{"compound": "LiZrAu2", "space_group": "Fm-3m", "system": "at 2 GPa", "method": "DFT (PBE)", "volume per atom [Å³/atom]": 17.8}
{"compound": "LiMnO2", "space_group": "Fddd", "system": "biaxial ε_∥ = -1.5%, (001) plane", "method": "DFT (PBEsol)", "volume per atom [Å³/atom]": 8.9, "measured": "unstrained LiMnO2 (Pmmn): volume 9.24 Å³/atom (diffraction)"}
{"compound": "β′-MoO3", "system": "biaxial ε_∥ = +0.5%, (001) plane", "method": "MACE-MPA-0 (machine-learned potential)", "volume per atom [Å³/atom]": 14.8, "measured": "unstrained MoO3 (P21/c): volume 13.34 Å³/atom (diffraction)"}
{"compound": "B4AsN3", "space_group": "P-43m", "method": "DFT (PBEsol)", "volume per atom [Å³/atom]": 7.7}
{"compound": "L12 Ni3Ga", "method": "DFT (LDA)", "volume per atom [Å³/atom]": 10.6}
{"compound": "PtNiGeSi", "space_group": "Pm", "method": "optB88-vdW", "volume per atom [Å³/atom]": 14.8}
{"compound": "CdZrO2Br2", "space_group": "P4mm", "method": "PET-OMAD-S+D3(BJ) (machine-learned potential)", "volume per atom [Å³/atom]": 17.6}
{"compound": "MgNi2AgGe2", "space_group": "Pmn21", "method": "DFT (PBEsol)", "volume per atom [Å³/atom]": 14.9}
{"compound": "Hg6S3Se2Te", "space_group": "P3m1", "method": "DFT (PBE)", "remark": "doubtful", "volume per atom [Å³/atom]": 29.9}
{"compound": "FeMnSSe", "space_group": "R3m", "method": "MACE-MPA-0 (machine-learned potential)", "volume per atom [Å³/atom]": 17.5}
{"compound": "Y3Sc4N7", "space_group": "Cm", "system": "biaxial ε_∥ = -3%, (001) plane", "method": "DFT (PBE)", "volume per atom [Å³/atom]": 12.3}
{"compound": "KYZr2O6", "space_group": "P4/mmm", "method": "DFT (PBE)", "volume per atom [Å³/atom]": 14.0}
{"compound": "ZnSnPAs", "space_group": "I212121", "system": "biaxial ε_∥ = +1%, (001) plane", "method": "PET-MAD-S 1.6 (machine-learned potential)", "volume per atom [Å³/atom]": 24.2}
{"compound": "TiMo3N4", "space_group": "P2/m", "system": "biaxial ε_∥ = -1.6%, (100) plane", "method": "DFT (r2SCAN)", "volume per atom [Å³/atom]": 9.7}
{"compound": "rock-salt VH", "space_group": "Fm-3m", "method": "DFT (PBE)", "volume per atom [Å³/atom]": 7.7}
{"compound": "CoCu3", "space_group": "R-3m", "method": "DFT (PBEsol)", "volume per atom [Å³/atom]": 11.1}
{"compound": "Na2S", "space_group": "Fm-3m", "method": "PBE+D3(BJ)", "volume per atom [Å³/atom]": 22.3, "measured": "volume 23.39 Å³/atom (diffraction)"}
{"compound": "MgSiO3", "space_group": "C2/m", "method": "SevenNet-0 (machine-learned potential)", "volume per atom [Å³/atom]": 10.4, "measured": "MgSiO3 (Pbca): volume 10.39 Å³/atom (diffraction)"}
{"compound": "CaCo2O4", "space_group": "Cmcm", "method": "PET-OMat-S (machine-learned potential)", "volume per atom [Å³/atom]": 10.7}
{"compound": "MgAl2ZrO6", "space_group": "R32", "method": "MACE-MPA-0+D3(BJ) (machine-learned potential)", "volume per atom [Å³/atom]": 9.5}
{"compound": "GeHf3O8", "space_group": "Cmmm", "method": "MACE-MPA-0 (machine-learned potential)", "volume per atom [Å³/atom]": 12.0}
{"compound": "SnGe", "space_group": "P63/mmc", "method": "DFT (PBEsol)", "volume per atom [Å³/atom]": 23.8}
{"compound": "GeSi7", "space_group": "R3m", "system": "biaxial ε_∥ = -1.5%, (0001) plane", "method": "DFT (PBEsol)", "volume per atom [Å³/atom]": 19.9}
{"compound": "MnZn5Te6", "space_group": "P3m1", "method": "DFT (PBE)", "volume per atom [Å³/atom]": 30.0}
{"compound": "Pb3SSe2", "space_group": "I4/mmm", "method": "DFT (PBE)", "volume per atom [Å³/atom]": 29.0}
{"compound": "Hf3ZrO8", "space_group": "P-4m2", "method": "DFT (r2SCAN)", "volume per atom [Å³/atom]": 11.0}
{"compound": "Au2PdIn", "space_group": "P4/mmm", "system": "biaxial ε_∥ = -3%, (001) plane", "method": "PET-MAD-S 1.6 (machine-learned potential)", "volume per atom [Å³/atom]": 17.1}
{"compound": "MnNi2Si", "space_group": "Fm-3m", "method": "DFT (LDA)", "volume per atom [Å³/atom]": 10.7}
{"compound": "PbGe2C", "space_group": "P3m1", "system": "under 2 GPa pressure", "method": "DFT (LDA)", "volume per atom [Å³/atom]": 18.1}
{"compound": "MoVSeTe3", "space_group": "P3m1", "method": "rev-vdW-DF2", "volume per atom [Å³/atom]": 23.9}
{"compound": "Mg2Ni3Ga", "space_group": "R-3m", "method": "SevenNet-l3i5 (machine-learned potential)", "volume per atom [Å³/atom]": 13.9}
{"compound": "K2NiAs2", "space_group": "Cmcm", "system": "biaxial ε_∥ = -1.2%, (100) plane", "method": "DFT (LDA)", "volume per atom [Å³/atom]": 24.0, "measured": "unstrained K2NiAs2 (Cmcm): volume 26.32 Å³/atom (diffraction)"}